Computed values

Within r²SCAN, Li3Ag4CuCd4In8S20 [I-4] is found to have a V/N of 23.9 A^3/atom. Mg12Zn3MoTe16 [I-42m] was studied in r²SCAN+rVV10, where its V/N equals 32.3 A^3/atom. MgBe3TeSe3 [Pmn21] was studied in r²SCAN, where its V/N equals 20.6 A^3/atom. Be2Si5O12 [C2] was studied in r²SCAN, where its V/N equals 11.4 A^3/atom. CaGa2Sb2 [R-3m] was studied in r²SCAN+rVV10, where its V/N equals 27.5 A^3/atom. radium telluride [Cmcm] was studied in HSE06+D3, where its V/N equals 40.9 A^3/atom. Within r²SCAN, Zr15Ni16Sn16Sb [I-43m] is found to have a V/N of 19.1 A^3/atom. MoO(PO4) [P4/n] was studied in r²SCAN, where its V/N equals 11.8 A^3/atom. Experimentally, MoO(PO4) (Cc) has a volume of 12.23 Å³/atom (300 K, diffraction). KBC7 [P6/mmm] was studied in r²SCAN, where its V/N equals 13.2 A^3/atom. Hf2TiMo3C6 [P63/mcm] was studied in r²SCAN, where its V/N equals 10.8 A^3/atom. Within r²SCAN, KY2(CN)(CN2)3 [P21/m] is found to have a V/N of 14.8 A^3/atom. MgCdSiS4 [I-4] was studied in r²SCAN+rVV10, where its V/N equals 22.2 A^3/atom. Within r²SCAN+rVV10, Ca3MgTe4 [I4/mmm] is found to have a V/N of 30.6 A^3/atom. Within r²SCAN+rVV10, K3GdI6 [C2] is found to have a V/N of 46.6 A^3/atom. Within r²SCAN+rVV10, ZnTcO3F3 [Pmn21] is found to have a V/N of 14.3 A^3/atom. Within r²SCAN, Hf5Sb3 [I4/mcm] is found to have a V/N of 21.7 A^3/atom. Sn7H [P-3m1] was studied in r²SCAN+rVV10, where its V/N equals 31.7 A^3/atom. Within r²SCAN, KAsTeO6 [P-31c] is found to have a V/N of 14.6 A^3/atom. Li13Nb16O32 [P-3m1] was studied in r²SCAN, where its V/N equals 10.1 A^3/atom. DyRuSi2 [Cmcm] was studied in r²SCAN, where its V/N equals 17.5 A^3/atom. Within r²SCAN+rVV10, CuAlSeS [I212121] is found to have a V/N of 19.7 A^3/atom. Sr2ZnNiO5 [P-62m] was studied in r²SCAN+U, where its V/N equals 13.3 A^3/atom. La6Mg20In3 [R-3m] was studied in r²SCAN, where its V/N equals 26.1 A^3/atom. LiTa4Se8 [P63/mmc] was studied in r²SCAN+rVV10, where its V/N equals 21.2 A^3/atom.